Calculated properties

Task: estimate the HSE12 result for orthorhombic Rb3KC4O4 (#38).
Answer: calculated band gap 3.8 eV

Task: estimate the GW (G₀W₀@PBE) result for a slab model of the (001) surface of Tl2ZrBr6 (thallium zirconium bromide) (~12 Å thick, indexed on the ordered crystal's axes, outermost Br replaced by Cl).
Answer: calculated smallest direct gap 4.779 eV

Task: estimate the r2SCAN meta-GGA result for the (010) surface of orthorhombic Fe3B (iron boride) (#62) (16.3 Å thick film) (remark: doubtful).
Answer: surface energy 3.0 J/m²

Q: What does r2SCAN meta-GGA give for trigonal In-Au-Sn compound In2Au2Sn (#164)?
A: The lattice constant a is 4.577 Å and the lattice constant c is 6.559 Å.

Task: estimate the r2SCAN+SOC result for a substitutional Pb impurity at the Si site (PbSi) (8-fold site) in hexagonal Nb5Si4 (niobium silicide) (#193) (1/16 substitution).
Answer: substitution energy 4.1 eV

Q: What does PET-OMAD-S (machine-learned potential) give for cubic Ca6HfSe8 (calcium hafnium selenide) (#225)?
A: The formation energy is -1.9 eV per atom.

Task: estimate the HISS result for a slab model of the (110) surface of Cs2Ga2As2O (~8 Å thick, indexed on the ordered crystal's axes, outermost Cs replaced by K).
Answer: electron affinity 1.9 eV

Task: estimate the DFT (PBEsol) result for a substitutional Ag impurity at the Ru site (AgRu) (next to 11 Cu and 1 Ru) in monoclinic Ru-Cu compound Ru3Cu8 (#12) (1/9 substitution).
Answer: density of states within about 0.4 eV of the Fermi level 0.968 states/eV per atom

Q: What does MACE-MPA-0 (machine-learned potential) give for the (100) surface of monoclinic In3Ga2Te5 (indium gallium telluride) (#12) (10.9 Å thick film)?
A: The surface energy is 0.2 J/m².

Q: What does PBEsol+DMFT give for a substitutional Pb impurity at the Ti site (PbTi) in tetragonal Ti-Au compound TiAu2 (#139) (1/9 substitution)?
A: The largest lasting moment of a d shell in the paramagnet is 0.509 μB and the largest instantaneous moment of a d shell is 1.699 μB.

Q: What does HISS give for rhombohedral Fe-Ga compound FeGa (#166)?
A: The density of states within about 0.4 eV of the Fermi level is 0.245 states/eV per atom, the spin polarisation near the Fermi level is -36.93 % and the largest spin moment on one atom is 2.833 μB.

Q: What does HSE06 hybrid DFT give for the (100) surface of tetragonal Ni3Si (nickel silicide) (#139) (8.7 Å thick film)?
A: The calculated band gap is 0.0 eV.
In experiments on bulk Ni3Si (Pm-3m), the band gap is 0 eV (metallic, no gap).

Task: estimate the HSE06 hybrid DFT result for the (100) surface of ScFe4As2 (P42/mnm) (10.4 Å film) (remark: doubtful: it includes the strain energy of another functional's geometry).
Answer: surface energy 1.2 J/m²

Task: estimate the DFT-LDA result for a substitutional B impurity at the Ge site (BGe) in scheelite-type ZrGeO4 (1/8 substitution).
Answer: calculated widest gap near the Fermi level 3.389 eV and calculated gap between filled and empty levels 0.000 eV

Task: estimate the DFT (PBEsol) result for a substitutional Cl impurity at the O site (ClO) (5-fold site) in hexagonal NaLiCO3 (#189) (1/18 substitution).
Answer: substitution energy 3.9 eV

Task: estimate the sX-LDA result for monoclinic In2Sb4Te9 (#8) (remark: doubtful: the gap is so narrow that the bands may be inverted).
Answer: mean electron effective mass 0.20 electron masses

Task: estimate the PET-OMat-S (machine-learned potential) result for triclinic Cu3Nb2O8 (copper niobium oxide) (#2) (remark: not the ground state).
Answer: volume 12 Å³ per atom

Task: estimate the PET-OMat-S (machine-learned potential) result for the (100) surface of tetragonal Ti-Rh-Pt-Zn compound TiRhPtZn (#119) (4.0 Å thick film).
Answer: surface energy 1.9 J/m²

Task: estimate the r2SCAN meta-GGA result for the (11-20) surface of hexagonal Sc4GaC2Sb (#187) (5.0 Å thick film).
Answer: mean distance to the nearest neighbour 2.311 Å, distance between the film's outermost nuclei 4.059 Å and shortest distance between two atoms 2.104 Å

Q: What does r2SCAN meta-GGA give for the (11-20) surface of rhombohedral Ru-Pt compound RuPt (#166) (4.1 Å thick film)?
A: The mean distance to the nearest neighbour is 2.591 Å, the distance between the film's outermost nuclei is 2.704 Å and the shortest distance between two atoms is 2.415 Å.

Task: estimate the PET-OMat-S (machine-learned potential) result for HfZrSbAs (P-6m2).
Answer: shear modulus (Hill average) 56.50 GPa, Young's modulus (Hill average) 144.6 GPa, elastic constant C11 152.4 GPa, elastic constant C12 78.37 GPa, elastic constant C13 85.67 GPa and elastic constant C33 184.4 GPa

Q: What does r2SCAN meta-GGA give for cubic Ta-Mo compound Ta3Mo13 (#221)?
A: The elastic constant C12 is 154.4 GPa and the elastic constant C44 is 96.68 GPa.

Task: estimate the MACE-MPA-0 (machine-learned potential) result for the (0001) surface of hexagonal MoGe2 (molybdenum germanide) (#180) (6.7 Å thick film).
Answer: surface energy 1.2 J/m²

Task: estimate the HSE12s+SOC result for the (100) surface of PtAg3 (I4/mmm) (6.1 Å film).
Answer: work function 4.4 eV

Task: estimate the r2SCAN meta-GGA result for the (11-20) surface of TiW6 (R-3) (11.8 Å film).
Answer: surface energy 3.7 J/m²

Q: What does r2SCAN meta-GGA give for orthorhombic UFeSi (uranium iron silicide) (#62)?
A: The formation energy is -0.3 eV per atom.

Task: estimate the r2SCAN+D3(BJ) result for a two-dimensional structure of orthorhombic ZrSSe (#31) (1L).
Answer: ionization potential 6.3 eV

Task: estimate the r2SCAN meta-GGA result for the (110) surface of monoclinic Sn3Se4 (tin selenide) (#12) (3.8 Å thick film).
Answer: ionization potential 5.3 eV

Q: What does DFT (PBEsol) give for the (100) surface of tetragonal Sc-Zr-In compound Sc2ZrIn (#119) (8.7 Å thick film)?
A: The density of states within about 0.2 eV of the Fermi level is 1.469 states/eV per atom.

Task: estimate the r2SCAN meta-GGA result for Pb substituting for Al (5-fold site) in Ba2MgAl3Ge4 (C222) (1 in 9).
Answer: substitution energy 0.8 eV

Task: estimate the LDA+U result for alpha-PbO2-type SnO2.
Answer: calculated widest gap near the Fermi level 1.373 eV and calculated gap between filled and empty levels 1.373 eV
Experiment gives SnO2 (Pbcn) a band gap of 3.74 eV (film, optical transmission).

Task: estimate the GLLB-SC result for the (111) surface of cubic Li2PtH6 (lithium platinum hydride) (#225) (11.4 Å thick film).
Answer: calculated smallest direct gap 5.555 eV